DFT results

In the lab, HgTe (F-43m) shows a formation enthalpy of -7.6 kcal/mol (298 K). Calculations on cinnabar HgTe (P3121) with rev-vdW-DF2 yield a ΔEf of -0.08 eV per atom.
Calculations on hexagonal CuU2AsN2 (P63/mmc) with r2SCAN meta-GGA yield a ΔEf of -1.13 eV per atom.
Experimentally, Y2O3 (C2/m) has a bulk modulus of 159 GPa (powder, pressure-volume equation of state). Calculations on monoclinic Y2O3 (C2/m) with r2SCAN meta-GGA yield a B0 of 154 GPa.
Calculations on GdMg4Au4 (I4/mmm) with r2SCAN meta-GGA yield a maximum on-site magnetic moment of 7.14 Bohr magnetons, a saturation magnetisation μ_0M_s of 0.00 T, a spin polarization ratio at the Fermi energy (absolute value) of 0.0 % and a ferromagnetic stabilization energy relative to the lowest competing magnetic order of -1 meV per magnetic atom.
Measurements on AlF3 (R-3c) find a cohesive energy of 2067.5 kJ/mol (298 K, standard enthalpy of atomisation). Measurements on AlF3 (trigonal, R-3c) find a density of 3.1 g/cm³. With r2SCAN meta-GGA, we obtain for ReO3-type AlF3 a mass per unit volume of 3.00 g cm⁻³, a ΔE vs. competing phases of 10 meV per atom and an E_coh of 5.42 eV per atom.
Calculations on trigonal CaLaIO6 (P-31c) with DFT (PBE) yield a mean atomic volume of 15.2 Å^3/atom.
Calculations on α-RbN3 with HSE06 hybrid DFT yield a calculated Eg of 5.51 eV.
Calculations on Cs2MnF5 (C2) with r²SCAN+U+rVV10 yield a calculated Eg of 1.99 eV.
With r2SCAN meta-GGA, we obtain for trigonal Ba2MnTcO6 (P-3m1) a mass per unit volume of 6.52 g cm⁻³, a ΔE vs. competing phases of 23 meV per atom and an E_coh of 5.56 eV per atom.
With r²SCAN+rVV10, we obtain for monoclinic ReCl4 (P2/c) a maximum on-site magnetic moment of 1.63 Bohr magnetons and a saturation magnetisation μ_0M_s of 0.00 T.
With HSE06 hybrid DFT, we obtain for Na3P2S6Cl (P1) a calculated minimum direct band gap of 3.56 eV.
With r2SCAN meta-GGA, we obtain for monoclinic Mn3FeBeB3 (Pm) a mass per unit volume of 6.37 g cm⁻³, a ΔE vs. competing phases of 56 meV per atom, an E_coh of 4.93 eV per atom and a total DOS at the Fermi energy of 0.22 per eV per atom.